According to DFT (PBEsol), a substitutional Sb impurity at the S site (site 1 of 3) in trigonal MgS3Te3Zn5 [#156] (1 in every 9 substituted) has a theoretical widest gap in the density of states around EF of 0.262 eV and a theoretical E_LUMO − E_HOMO of 0.000 eV.

According to DD-PBE0, a substitutional Ag impurity at the Pb site in orthorhombic I4Na2Pb [#65] (1 in every 4 substituted) has a theoretical widest gap in the density of states around EF of 2.947 eV, a theoretical E_LUMO − E_HOMO of 0.994 eV, a net spin magnetisation per cell of 1 μB and a maximum local spin moment of 0.209 μB.

At the HSEsol level, a neutral Se-on-S antisite (site 2 of 2) in a sheet of SSb2SeTe (calculated in a cell of 20 atoms) shows a theoretical widest gap in the density of states around EF of 0.812 eV and a theoretical E_LUMO − E_HOMO of 0.812 eV.

At the hybrid DFT (HSE06) level, a substitutional Sn impurity at the Ga site (site 1 of 2) in tetragonal Al2Ga5InN8 [#111] (1 in every 10 substituted) shows a theoretical widest gap in the density of states around EF of 2.524 eV and a theoretical E_LUMO − E_HOMO of 0.000 eV.

According to r2SCAN+D3(BJ), monoclinic CdO4Zn3 [#6] has a theoretical widest gap in the density of states around EF of 0.711 eV and a theoretical E_LUMO − E_HOMO of 0.711 eV. Measurements on CdO4Zn3 (alloy, P63mc) find a band gap of 2.46 eV (film, near-band-edge luminescence).

According to N12-SX, a substitutional Ti impurity at the Cu site in β-CCuNS [#186] (1 in every 8 substituted) has a theoretical widest gap in the density of states around EF of 0.980 eV, a theoretical E_LUMO − E_HOMO of 0.928 eV, a net spin magnetisation per cell of 3 μB and a maximum local spin moment of 1.669 μB. Experimentally, undoped CCuNS (P63mc) has a band gap of 3.6 eV.

According to r2SCAN+D3(BJ)-ATM, a neutral O vacancy (next to 2 In, 1 Mg and 1 Zn) in MgZnIn4O8 [R3m] (28-atom cell) (remark: doubtful) has a theoretical widest gap in the density of states around EF of 0.578 eV.

According to DFT-LDA, a substitutional P impurity at the Se site in monoclinic Cd2S3SeZn2 [#3] (1 in every 4 substituted) has a theoretical widest gap in the density of states around EF of 0.922 eV and a theoretical E_LUMO − E_HOMO of 0.000 eV.

At the HISS level, HfSSe [P1] shows a theoretical widest gap in the density of states around EF of 1.767 eV and a theoretical E_LUMO − E_HOMO of 1.767 eV.

At the hybrid DFT (HSE06) level, a substitutional Te impurity at the P site in tetragonal BaMg2P2 [#139] (1 in every 18 substituted) shows a theoretical widest gap in the density of states around EF of 1.286 eV and a theoretical E_LUMO − E_HOMO of 0.000 eV.

At the DD-RSH-CAM level, a substitutional Ge impurity at the Ga site (site 4 of 4) in hexagonal Ga4S3Se [#187] (1 in every 24 substituted) shows a theoretical widest gap in the density of states around EF of 0.781 eV and a maximum local spin moment of 0.174 μB.

According to LC-ωPBE, a neutral Cd-on-Zn antisite in orthorhombic CdSTe2Zn2 [#21] (calculated in a cell of 24 atoms) has a theoretical widest gap in the density of states around EF of 5.120 eV and a theoretical E_LUMO − E_HOMO of 5.120 eV.

At the hybrid DFT (HSE06) level, rhombohedral O6Ta3Ti [#148] shows a theoretical widest gap in the density of states around EF of 1.270 eV and a theoretical E_LUMO − E_HOMO of 1.270 eV.

At the DFT (PBEsol) level, Mn substituting for Cu (site 1 of 2) in kesterite Cu2ZnGeS4 [I-4] (1 in 8) (remark: doubtful) shows a theoretical widest gap in the density of states around EF of 0.361 eV. In the lab, undoped Cu2ZnGeS4 (I-4) shows a band gap of 2.25 eV (single crystal, spectroscopic ellipsometry at room temperature).

According to DFT (r2SCAN), a neutral Ba self-interstitial in rhombohedral BaCr2O8Tl2 [#166] (calculated in a cell of 26 atoms) has a theoretical widest gap in the density of states around EF of 1.293 eV and a theoretical E_LUMO − E_HOMO of 0.000 eV.

According to sX-LDA, naquite (FeSi) has a theoretical widest gap in the density of states around EF of 2.126 eV and a theoretical E_LUMO − E_HOMO of 2.126 eV. As measured, it has a band gap of 0.06 eV (electrical transport).

At the N12 level, MgCd2Te3 [Cc] shows a theoretical widest gap in the density of states around EF of 1.163 eV and a theoretical E_LUMO − E_HOMO of 1.163 eV.

According to DFT (r2SCAN), Ti substituting for In in InGaAlN3 [P63mc] (1 in 8) has a theoretical widest gap in the density of states around EF of 1.185 eV and a theoretical E_LUMO − E_HOMO of 0.000 eV.

At the hybrid DFT (HSE06) level, a substitutional Hf impurity at the Ca site in monoclinic CaO5V2 [#11] (1 in every 4 substituted) shows a theoretical widest gap in the density of states around EF of 1.198 eV, a theoretical E_LUMO − E_HOMO of 0.956 eV, a net spin magnetisation per cell of 0.000 μB and a maximum local spin moment of 1.180 μB.

According to hybrid DFT (HSE06), orthorhombic InN4ScY2 [#25] has a theoretical widest gap in the density of states around EF of 1.613 eV and a theoretical E_LUMO − E_HOMO of 1.613 eV.

At the hybrid DFT (HSE06) level, a neutral vacancy on the As sublattice in tetragonal AsBiCs2Sr2 [#99] (calculated in a cell of 24 atoms) (remark: doubtful) shows a theoretical widest gap in the density of states around EF of 0.654 eV.

At the DD-RSH-CAM level, MgPbSnSe3 [P3m1] shows a theoretical widest gap in the density of states around EF of 0.523 eV and a theoretical E_LUMO − E_HOMO of 0.523 eV.

According to r2SCAN+D3(BJ), a neutral vacancy on the La sublattice in orthorhombic GaLaSe2 [#31] (calculated in a cell of 32 atoms) has a theoretical widest gap in the density of states around EF of 1.134 eV and a theoretical E_LUMO − E_HOMO of 0.000 eV.

At the hybrid DFT (HSE06) level, a neutral P-on-Al antisite (site 5 of 6) in monoclinic Al6AsP3Sb2 [#6] (calculated in a cell of 24 atoms) shows a theoretical widest gap in the density of states around EF of 0.274 eV and a theoretical E_LUMO − E_HOMO of 0.274 eV.